First-principles data

r²SCAN predicts that Ni4Cu3Ga2 in No. 164 has a volume of 11.4 Å³ per atom.

r²SCAN predicts that Ca6AgAl in I4/mmm has a mean Bader basin volume (Ca) of 29.1 Å³, a mean Bader basin volume (Ag) of 45.8 Å³ and a mean Bader basin volume (Al) of 52.5 Å³.

r²SCAN predicts that Pb9O4Br10 in No. 85 has a r2SCAN gap without the coupling of 3.14 eV.

r²SCAN gives EuMgRh in No. 189 an energy of formation of -0.44 eV per atom.

HSE06 gives In2NpO6 in P42/mnm a theoretical least direct gap of 3.36 eV.

r2SCAN+rVV10 gives Fr3H2Br in No. 164 an energy of formation of -0.79 eV per atom.

r²SCAN predicts that Co2HfGe in No. 225 has a plasma frequency of 3.23 eV, a rms Fermi velocity of 5.72 ×10⁵ m/s, a resistivity times mean free path of 27.4 ×10⁻¹⁶ Ω m² and a spin polarisation of current of 100 %.

r²SCAN gives ordered In0.5Ga0.5S in No. 140 an energy of formation of -0.72 eV per atom.

r²SCAN gives MnFe in No. 74 an electrons per atom (filled shells, Mn 3d) of 5.7, a band centre from the Fermi level (filled shells, Mn 3d) of -2.87 eV, an electrons per atom (filled shells, Fe 3d) of 6.7 and a band centre from the Fermi level (filled shells, Fe 3d) of -2.95 eV.

r²SCAN gives Ag5Au6Ga in Immm a mean interband ε2 from 800 to 2500 nm of 25.

HSE06 gives La2OSe2 in No. 14 a theoretical band gap of 2.97 eV.

r²SCAN predicts that Ac2GeMoO8 in I-4 has a mean electron mass of 4.90 electron masses.

r²SCAN gives ordered CaZr0.5Ti0.5SiO5 in No. 2 an elastic constant (C45) of 13.6 GPa, an elastic constant (C46) of 11.8 GPa and an elastic constant (C56) of 9.4 GPa.

r2SCAN+U gives MnTiMoO6 in No. 102 an effective density of valence states at 300 K of 3.5e+20 per cm³, a distance to the next valence band of its spin of 0.00 eV and a distance to the valence top of the other spin of 0.82 eV.

HSE06 gives Ca2ZnP2 in No. 36 a theoretical band gap of 1.71 eV.

r²SCAN predicts that HfPtAl in No. 190 has a mean interband ε2 from 800 to 2500 nm of 25.

r²SCAN predicts that NiIrCuGa in F-43m has a bulk modulus of 219 GPa.

r2SCAN+U gives BiNiV2O8 in No. 164 an elastic constant (C11) of 165 GPa, an elastic constant (C12) of 90.5 GPa, an elastic constant (C13) of 62.2 GPa, an elastic constant (C33) of 153 GPa, an elastic constant (C44) of 24.5 GPa and an elastic constant (C14) of 0.6 GPa.

r2SCAN+rVV10 gives BiScBr6 in No. 5 a hole density of states mass of 4.4 m_e, an effective density of valence states at 300 K of 2.3e+20 per cm³ and a distance to the next valence band of 0.19 eV.

r²SCAN gives Y3ScRh4 in No. 123 a mean Bader basin volume (Y) of 14.4 Å³, a mean Bader basin volume (Sc) of 10.5 Å³ and a mean Bader basin volume (Rh) of 24.7 Å³.

As measured, C10H22I2N10NiS2 (P-1) has a volume of 11.68 Å³/atom (293 K, diffraction). r2SCAN+rVV10 predicts that C10H22I2N10NiS2 in P-1 has a volume of 11.0 Å³ per atom.

r²SCAN gives V2P in No. 62 a plasma frequency of 3.59 eV, a rms Fermi velocity of 3.11 ×10⁵ m/s, a resistivity times mean free path of 12.8 ×10⁻¹⁶ Ω m², a lowest plasma frequency of 3.30 eV, a highest plasma frequency of 3.98 eV and a resistivity times mean free path along best axis of 10.6 ×10⁻¹⁶ Ω m².

r2SCAN+rVV10 gives C3H16N2O8P2 in No. 15 a field gradient Vzz (P) of -3.82 ×10²¹ V/m², a field gradient's asymmetry (P) of 0.85, a field gradient Vzz (N) of 2.57 ×10²¹ V/m², a field gradient's asymmetry (N) of 0.46, a quadrupole coupling size (N) of 1.27 MHz and a highest NQR line (N) of 1.10 MHz.

r²SCAN predicts that Ni3Cu in No. 65 has a bulk modulus of 205 GPa.